Simulation summary

Within MACE-MPA-0 (machine-learned potential), AlInP6O18 [P1] is found to have an E_form of -2.39 eV per atom.
YGa2AlN4 [Pm] was studied in PBE (remark: doubtful: it includes the strain energy of another functional's geometry), where its E_form equals -0.96 eV per atom.
Within PBEsol, TaNbAsP [Imm2] (remark: doubtful: it includes the strain energy of another functional's geometry) is found to have an E_form of -0.86 eV per atom.
LaCo3Ni2 [Cmmm] was studied in MACE-MPA-0 (machine-learned potential), where its E_form equals -0.10 eV per atom.
Ru3Pt [Imm2] was studied in r2SCAN+SOC (remark: doubtful: it includes the strain energy of another functional's geometry), where its E_form equals 0.06 eV per atom.
In the lab, Ta2O5 (phase not stated) shows a formation enthalpy of -488.8 kcal/mol, or -3.028 eV/atom (298 K, combustion calorimetry). tantalum(V) oxide [Cm] was studied in SevenNet-0+D3(BJ) (machine-learned potential), where its E_form equals -2.82 eV per atom.
Within RPBE, PbGe5 [P2_1] is found to have an E_form of 0.20 eV per atom.
TaMoN [P4/nmm] was studied in PBEsol, where its E_form equals -0.91 eV per atom.
Within RPBE, Hf2ZrTi2N5 [C2/m] (remark: doubtful: it includes the strain energy of another functional's geometry) is found to have an E_form of -1.53 eV per atom.
Pd4GeSi3 [Pm] was studied in LDA (remark: doubtful: it includes the strain energy of another functional's geometry), where its E_form equals -0.59 eV per atom.
Ga5PAs4 [R3m] was studied in MACE-MPA-0 (machine-learned potential), where its E_form equals -0.36 eV per atom.
Within PBE, HfZrO2STe [P21] (remark: doubtful: it includes the strain energy of another functional's geometry) is found to have an E_form of -2.22 eV per atom.
Within PBEsol, yttrium oxide iodide [P4/nmm] (remark: doubtful: it includes the strain energy of another functional's geometry) is found to have an E_form of -2.92 eV per atom.
Within WC, WMoN2 [P3m1] (remark: doubtful: it includes the strain energy of another functional's geometry) is found to have an E_form of -0.49 eV per atom.
Within LDA, SnGeSi4 [Cm] (remark: doubtful: it includes the strain energy of another functional's geometry) is found to have an E_form of 0.17 eV per atom.
In experiments on GaSe (P-6m2), the formation enthalpy is -159 kJ/mol (298 K). Within r2SCAN+D3(BJ), 2H β-gallium monoselenide is found to have an E_form of -0.69 eV per atom.
AlGaMgO4 [Imma] was studied in r2SCAN, where its E_form equals -2.81 eV per atom.
GeSi5 [Imm2] was studied in PET-MAD-S 1.6 (machine-learned potential), where its E_form equals 0.00 eV per atom.
Hf2ZrSe6 [C2/m] was studied in vdW-DF-cx (remark: doubtful: it includes the strain energy of another functional's geometry), where its E_form equals -1.35 eV per atom.
Mg4SnPbO8 [F-43m] was studied in LDA, where its E_form equals -2.29 eV per atom.
In2Ga4P3As3 [Cm] was studied in r2SCAN, where its E_form equals -0.43 eV per atom.
Measurements on BaCl2 (Pnma) find a formation enthalpy of -858.6 kJ/mol. cubic BaCl2 [Fm-3m] was studied in PET-MAD-S 1.6 (machine-learned potential), where its E_form equals -2.98 eV per atom.
Within PBE+D3, Cs2CdHgF6 [Fm-3m] (remark: doubtful: it includes the strain energy of another functional's geometry) is found to have an E_form of -2.27 eV per atom.
Within r2SCAN, NbTa2O6 [P-3m1] is found to have an E_form of -2.56 eV per atom.